Computed values

When As3GaN4 [P3m1] is calculated with PET-MAD-S 1.6 (machine-learned potential), the wavenumber of the lowest-lying optical phonon at the Brillouin zone centre (negative if imaginary) is -34.80 cm⁻¹.
When rhombohedral ordered Hg0.5Zn0.5Te [R3m] is calculated with PBE, the wavenumber of the lowest-lying optical phonon at the Brillouin zone centre (negative if imaginary) is 41.03 cm⁻¹.
When orthorhombic YPdGa2 intermetallic [Cmmm] is calculated with PET-OMAD-S (machine-learned potential), the wavenumber of the lowest-lying optical phonon at the Brillouin zone centre (negative if imaginary) is 54.83 cm⁻¹.
When rhombohedral ordered NaTa0.5Nb0.5O3 [R3] is calculated with PBE, the wavenumber of the lowest-lying optical phonon at the Brillouin zone centre (negative if imaginary) is 76.85 cm⁻¹.
When tetragonal Mg2GeZnO4 [P4mm] (lattice fixed to that of Mg2CdZnO4) is calculated with SevenNet-l3i5 (machine-learned potential), the wavenumber of the lowest-lying optical phonon at the Brillouin zone centre (negative if imaginary) is -223.8 cm⁻¹.
We ran PET-OMAD-S (machine-learned potential) on tetragonal Ag2CoAl intermetallic [P4/mmm] (at a pressure of 2 GPa) and found that its wavenumber of the lowest-lying optical phonon at the Brillouin zone centre (negative if imaginary) is 103.4 cm⁻¹.
We ran PBE on C15 LaNi2 (-4.5% (001) biaxial strain) and found that its wavenumber of the lowest-lying optical phonon at the Brillouin zone centre (negative if imaginary) is 90.11 cm⁻¹.
When L10 PtPd is calculated with PET-OMat-S (machine-learned potential), the wavenumber of the lowest-lying optical phonon at the Brillouin zone centre (negative if imaginary) is 137.8 cm⁻¹.
When orthorhombic MnFePd3Pt3 intermetallic [Amm2] is calculated with PET-OMat-S (machine-learned potential), the wavenumber of the lowest-lying optical phonon at the Brillouin zone centre (negative if imaginary) is 62.08 cm⁻¹.
We ran PBE+D3(BJ) on In3AlO6 [R3] (-3.6% biaxial strain in the (0001) plane) and found that its wavenumber of the lowest-lying optical phonon at the Brillouin zone centre (negative if imaginary) is 129.8 cm⁻¹.
When Bi2Te3 [R-3m] (-0.8% biaxial strain in the (0001) plane) is calculated with PBE+D3(BJ), the wavenumber of the lowest-lying optical phonon at the Brillouin zone centre (negative if imaginary) is 42.13 cm⁻¹.
When rhombohedral Ga7Sb2As5 [R3m] is calculated with SevenNet-l3i5 (machine-learned potential), the wavenumber of the lowest-lying optical phonon at the Brillouin zone centre (negative if imaginary) is 27.53 cm⁻¹.
When tetragonal lutetium scandium aluminum oxide (Lu2ScAlO6) [P4/mmm] is calculated with MACE-MPA-0 (machine-learned potential), the wavenumber of the lowest-lying optical phonon at the Brillouin zone centre (negative if imaginary) is -264.8 cm⁻¹.
Experimentally, unstrained LiAlO2 (orthorhombic, Pna21) has a refractive index of 1.615 (at 589 nm, greatest principal value). We ran LDA on alpha-LiAlO2 (+1% (11-20) biaxial strain) and found that its wavenumber of the lowest-lying optical phonon at the Brillouin zone centre (negative if imaginary) is 243.0 cm⁻¹, its ε_∞ (isotropic average) is 3.085 and its zero-frequency electronic refractive index (directional average) is 1.756.
We ran PET-MAD-S 1.6 (machine-learned potential) on tetragonal ordered YGa0.5In0.5N2 [I-4m2] and found that its wavenumber of the lowest-lying optical phonon at the Brillouin zone centre (negative if imaginary) is -208.6 cm⁻¹.
When L10 TiGa [P4/mmm] (+1.2% [001] uniaxial strain) is calculated with PBE, the wavenumber of the lowest-lying optical phonon at the Brillouin zone centre (negative if imaginary) is 186.1 cm⁻¹.
When rhombohedral GaB3P2Sb2 [R3m] is calculated with SevenNet-l3i5 (machine-learned potential), the wavenumber of the lowest-lying optical phonon at the Brillouin zone centre (negative if imaginary) is 68.73 cm⁻¹.
When cubic Au2Pb intermetallic [Fd-3m] (-0.8% (001) biaxial strain) is calculated with PBEsol, the wavenumber of the lowest-lying optical phonon at the Brillouin zone centre (negative if imaginary) is -29.20 cm⁻¹.
When HfSiO4 [Cmmm] (-0.75% uniaxial strain along [001]) is calculated with PBE, the wavenumber of the lowest-lying optical phonon at the Brillouin zone centre (negative if imaginary) is 151.6 cm⁻¹.
We ran MACE-MPA-0 (machine-learned potential) on hexagonal molybdenum zirconium nitride (MoZrN2) [P-6m2] (remark: doubtful: it relaxed to a cell whose proportions differ from the given one's by over 8%) and found that its wavenumber of the lowest-lying optical phonon at the Brillouin zone centre (negative if imaginary) is -87.67 cm⁻¹.
We ran LDA on MgSnN2 [R3m] (+2% biaxial strain in the (11-20) plane) and found that its wavenumber of the lowest-lying optical phonon at the Brillouin zone centre (negative if imaginary) is 115.0 cm⁻¹.
In experiments on MgH2 (alpha, rutile type, P42/mnm), the refractive index is 1.96 (at 589.3 nm, along c, optical measurement). When α-PbO2-type MgH2 (input symmetry: Pca21, No. 29) is calculated with r2SCAN, the wavenumber of the lowest-lying optical phonon at the Brillouin zone centre (negative if imaginary) is 189.8 cm⁻¹, the ε_∞ (isotropic average) is 3.708 and the zero-frequency electronic refractive index (directional average) is 1.926.
We ran GFN1-xTB (tight binding) on ε-Ti2N [P42/mnm] (+3% uniaxial strain along [100], other dimensions held) and found that its wavenumber of the lowest-lying optical phonon at the Brillouin zone centre (negative if imaginary) is 137.4 cm⁻¹.
We ran PBEsol on hexagonal Ti3C2Ge [P6_3/mmc] (-1.5% (0001) biaxial strain) and found that its wavenumber of the lowest-lying optical phonon at the Brillouin zone centre (negative if imaginary) is 86.95 cm⁻¹.